Computed values

| Compound | Symmetry | Case | Functional | Remark | Calculated E_gap [eV] | measured |
|---|---|---|---|---|---|---|
| WSeTe | - | sheet | HSE06 | - | 1.82 | - |
| yttrium tantalate | P2₁, monoclinic | - | SCAN | - | 3.52 | YTaO4 (phase not stated): optical gap 5.0 eV (luminescence excitation spectrum) |
| SiSn | P6₃mc, hexagonal | - | TPSS | - | 0.20 | - |
| Ge₂Sb₂S₅ | Cm, monoclinic | - | HSE06 | - | 0.72 | - |
| GaAlSb2 | Pmc21 | - | HSE06@PBE | - | 1.01 | - |
| Pt₄SiGe₃ | Pm, monoclinic | - | TPSS | - | 0.00 | - |
| NaInClBr | P4mm | - | HSE06@PBE | - | 2.81 | - |
| SnSSe | P3m1, trigonal | - | PBE+D3(BJ) | - | 0.59 | SnSSe (alloy, P-3m1): band gap 1.59 eV (nanostructure, diffuse reflectance) |
| Ti₂ZrBa₃O₉ | Pmm2, orthorhombic | at 8 GPa | HSE06 | - | 3.69 | - |
| MoW₃Se₈ | Pmm2, orthorhombic | +3.6% uniaxial strain along [010] | LDA | - | 0.94 | - |
| NbVN2 | Pmm2 | - | AM05 | - | 0.00 | - |
| 2H-WSSe | - | +2% biaxial strain in the (0001) plane, other dimensions held | optB88-vdW | - | 0.82 | WSSe (P3m1): optical gap 1.84 eV (film, 1 layer, photoluminescence band centre) |
| Al₂GaInN₄ | I4̄, tetragonal | at 5 GPa | PBE | - | 2.26 | - |
| NbMg₁₄Na | P6̄m2, hexagonal | +3% biaxial strain in the (11-20) plane | revPBE | - | 0.00 | - |
| Ge₂SiC₃ | P3m1, trigonal | - | PBEsol | - | 0.54 | - |
| Al₂AsP | P4̄m2, tetragonal | +3% uniaxial strain along [001] | PBE | - | 1.09 | - |
| germanium monosulfide | R3m, rhombohedral | -0.75% biaxial strain in the (0001) plane | LDA | - | 0.24 | unstrained GeS (orthorhombic, Pnma): band gap 1.65 eV (direct) |
| AlGaAsP | Cm, monoclinic | +3% uniaxial strain along [100], other dimensions held | HSE06@PBE | - | 2.06 | - |
| Sn2F3I | Cmcm | - | RPBE | - | 2.34 | - |
| C | Fd-3m | - | PBEsol | - | 4.00 | band gap 5.6 eV (diamond, 0 K) |
| NbTaN₂ | P3m1, trigonal | at 10 GPa | revTPSS | - | 0.00 | - |
| CrAuO₂ | C2/m, monoclinic | - | HSE06 | doubtful: the k-points may have missed a band edge, or a crossing of bands | 2.15 | - |
| Cd₃BeS₂Se₂ | P3m1, trigonal | +1% biaxial strain in the (11-20) plane | HSE06@PBE | - | 1.68 | - |
| SrPbTa2O6 | Fm-3m | - | HSE06 | - | 0.00 | - |
| CdMg₂Cu₃P₄ | P4̄2m, tetragonal | - | TPSS | - | 0.00 | - |
| TiCaAsI | Pmm2, orthorhombic | - | HSE06 | - | 0.00 | - |
| Ga₅InP₃As₃ | Cm, monoclinic | -2.25% biaxial strain in the (001) plane | GW (G₀W₀@PBE) | - | 1.43 | - |
| calcium metagermanate perovskite | Pnma, orthorhombic | - | HSE06 | - | 3.83 | - |
| Al₂GaPAs₂ | Cm, monoclinic | - | PBE0@PBE | - | 2.71 | - |
| WMoTe4 | P-6m2 | +1.6% biaxial strain in the (0001) plane, other dimensions held | HSE06@PBE | - | 1.09 | - |
| InAlSb2 | R3m | +2.25% shear strain between [11-20] and [0001] | PBE+D3 | - | 0.28 | - |
| MoCr₃O₁₂ | Cmmm, orthorhombic | - | LDA | - | 0.00 | - |